First-principles data

Task: estimate the hybrid DFT (HSE06) result for monoclinic potassium indium sulfide KInS [P21/m, #11].
Answer: volumetric mass density 3.292 g/cm³, mean nearest-neighbour (NN) spacing 2.831 Å, length of lattice vector a 6.253 Å, b-axis length 4.432 Å, c-axis length 7.437 Å and ∠(a, c) of the conventional cell 114.5 degrees

Task: estimate the DFT (PBEsol) result for trigonal magnesium tin sulfide Mg2SnS3 [P-3m1, #164].
Answer: volumetric mass density 3.716 g/cm³, mean nearest-neighbour (NN) spacing 2.657 Å, length of lattice vector a 3.785 Å, c-axis length 9.490 Å and mean distance d_avg of the 6 nearest atoms from the Mg site 2.622 Å

Task: estimate the DFT (PBEsol) result for MoAu [Cmme].
Answer: volumetric mass density 15.04 g/cm³, mean nearest-neighbour (NN) spacing 2.698 Å, length of lattice vector a 3.257 Å, b-axis length 4.368 Å, c-axis length 9.093 Å and mean distance d_avg of the 12 nearest atoms from the Mo site 2.855 Å

Q: What does DFT (r2SCAN) give for chalcopyrite cadmium germanium arsenide?
A: The volumetric mass density is 5.504 g/cm³, the mean nearest-neighbour (NN) spacing is 2.496 Å, the length of lattice vector a is 5.981 Å, the c-axis length is 11.30 Å and the average distance d_avg from Ge to the 4 nearest atoms is 2.446 Å.
In the lab, it shows a density of 5.614 g/cm³ (tetragonal, single crystal) and a = 5.943, c = 11.217 Å (tetragonal).

Q: What does DFT (r2SCAN) give for Pd5InP [P4/mmm]?
A: The volumetric mass density is 10.37 g/cm³, the mean nearest-neighbour (NN) spacing is 2.527 Å, the length of lattice vector a is 3.949 Å, the c-axis length is 6.959 Å and the average first-shell bond length around the Pd site is 2.674 Å.
Experiment gives it a = 3.93, c = 6.927 Å (powder, Rietveld refinement).

Q: What does DFT (r2SCAN) give for pyrochlore Lu2V2O7 [Fd-3m] (-1.2% uniaxial strain along [110])?
A: The volumetric mass density is 7.756 g/cm³, the mean nearest-neighbour (NN) spacing is 1.980 Å, the minimum distance from V to its nearest neighbors is 1.909 Å, the largest V–ligand distance in the first coordination shell is 1.941 Å and the average transverse strain is 0.389 %.

Task: estimate the DFT (r2SCAN) result for tetragonal titanium zirconium tantalum germanide TiZrTa2Ge2 [I4mm, #107].
Answer: volumetric mass density 10.00 g/cm³, mean nearest-neighbour (NN) spacing 2.723 Å, length of lattice vector a 3.835 Å, c-axis length 14.59 Å and mean distance d_avg of the 5 nearest atoms from the Ti site 2.760 Å

Q: What does DFT (r2SCAN) give for tetragonal Hf-Zr-Pt-Ni compound HfZrPt4Ni2 [I4/mmm, #139]?
A: The volumetric mass density is 16.02 g/cm³, the mean nearest-neighbour (NN) spacing is 2.770 Å, the length of lattice vector a is 5.578 Å, the c-axis length is 7.778 Å, the average distance d_avg from Hf to the 12 nearest atoms is 2.776 Å and the average distance d_avg from Zr to the 12 nearest atoms is 2.776 Å.

Q: What does DFT (PBEsol) give for Sr2FeCuO6 [R-3]?
A: The volumetric mass density is 5.893 g/cm³, the mean nearest-neighbour (NN) spacing is 2.015 Å, the length of lattice vector a is 5.385 Å, the c-axis length is 13.15 Å and the mean distance d_avg of the 6 nearest atoms from the Cu site is 1.952 Å.

Q: What does DFT (r2SCAN) give for RaZrO3 [Pm-3m]?
A: The volumetric mass density is 7.928 g/cm³, the mean nearest-neighbour (NN) spacing is 2.298 Å, the length of lattice vector a is 4.245 Å and the mean distance d_avg of the 6 nearest atoms from the Zr site is 2.123 Å.

Task: estimate the hybrid DFT (HSE06) result for monoclinic Zn2HgCd3Te5Se [Cm, #8].
Answer: volumetric mass density 5.983 g/cm³, mean nearest-neighbour (NN) spacing 2.682 Å, length of lattice vector a 19.58 Å, b-axis length 4.493 Å, c-axis length 8.988 Å and ∠(a, c) of the conventional cell 103.4 degrees

Task: estimate the hybrid DFT (HSE06) result for tetragonal ZnK2MgH2F4 [I4/mmm, #139].
Answer: volumetric mass density 3.037 g/cm³, mean nearest-neighbour (NN) spacing 2.022 Å, length of lattice vector a 6.035 Å, c-axis length 7.383 Å, average distance d_avg from F to the 2 nearest atoms 2.134 Å and average distance d_avg from H to the 2 nearest atoms 1.846 Å

Task: estimate the DFT (r2SCAN) result for tetragonal Co-Zn-Al compound Co3ZnAl2 [P4/mmm, #123].
Answer: volumetric mass density 7.263 g/cm³, mean nearest-neighbour (NN) spacing 2.434 Å, length of lattice vector a 2.825 Å, c-axis length 8.485 Å and mean distance d_avg of the 8 nearest atoms from the Zn site 2.467 Å

Task: estimate the DFT (r2SCAN) result for BeZn7S5Se3 [P3m1].
Answer: volumetric mass density 4.472 g/cm³, mean nearest-neighbour (NN) spacing 2.310 Å, length of lattice vector a 3.839 Å, c-axis length 25.14 Å and mean distance d_avg of the 4 nearest atoms from the Be site 2.265 Å

Task: estimate the DFT (PBEsol) result for tetragonal barium mercury bismuth hydride BaHgBiH [P4/nmm, #129].
Answer: volumetric mass density 9.207 g/cm³, mean nearest-neighbour (NN) spacing 2.873 Å, length of lattice vector a 4.835 Å, c-axis length 8.455 Å and mean distance d_avg of the 4 nearest atoms from the Bi site 3.014 Å

Q: What does DFT (PBEsol) give for NbAgNi4 [F-43m]?
A: The volumetric mass density is 9.824 g/cm³, the mean nearest-neighbour (NN) spacing is 2.487 Å, the length of lattice vector a is 6.653 Å and the average distance d_avg from Ni to the 6 nearest atoms is 2.352 Å.